Calculated properties

As measured, bulk Si (4-layer polytype, P63/mmc) has a band gap of 1.2 eV (optical transmission). According to HSE, the (11-20) surface plane of hexagonal diamond Si in P6_3/mmc, #194 (7.6 Å film, hydrogen-capped) has a computed band gap of 2.38 eV.
According to PW91, the (11-20) surface plane of In2NP in P3m1, #156 (3.9 Å film) has an ionisation energy of 5.36 eV.
At the GGA-PBEsol level, InGa3AlP5 in R3m shows a lowest Γ-point phonon frequency excluding acoustic modes (imaginary reported as negative) of 46.53 cm^-1.
At the r²SCAN level, a free-standing 2D crystal of Ta2PdS4Se2 shows a density of states within about 0.4 eV of the Fermi energy of 0.140 states/eV per atom.
According to LDA, the (11-20) surface plane of Sn2Mg2As3 in R3m, #160 (4.0 Å film) (remark: doubtful: it includes the strain energy of another functional's geometry) has a specific surface energy of 0.56 J/m^2.
In experiments on In2O3 (R-3c), the volume is 12.61 Å³/atom (diffraction). According to revPBE, corundum-type In2O3 in R-3c has an atomic volume of 13.8 A^3/atom.
According to EAM (force field), a Re_i⁰ center in Re in P6_3/mmc, #194 (36-atom cell, from the pure elements) has an E_form of 13.28 eV.
According to r²SCAN, NiCrSe2 in P-3m1, #164 has a density of states within about 0.4 eV of the Fermi energy of 0.332 states/eV per atom, a spin polarization ratio near the Fermi energy of 87.28 % and a highest spin moment of any atom of 3.001 μB.
At the RPBE level, the (100) surface plane of CuZrSi2 in P4/nmm, #129 (7.4 Å film) shows a work function of 4.21 eV.
According to GGA-PBE, HgNi2Si in P4/mmm, #123 has a density of states within about 0.2 eV of the Fermi energy of 0.355 states/eV per atom.
According to GGA-PBEsol, the (11-20) surface plane of Hf2CN in R-3m, #166 (6.4 Å film) has a density of states within about 0.2 eV of the Fermi energy of 0.482 states/eV per atom.
Experiment gives CaSe (Fm-3m) an electron affinity of 2.32 eV (temperature dependence of conductivity and thermionic emission). At the HSE level, the (110) surface plane of rock salt CaSe (4.2 Å film) shows an electron affinity χ of 2.19 eV.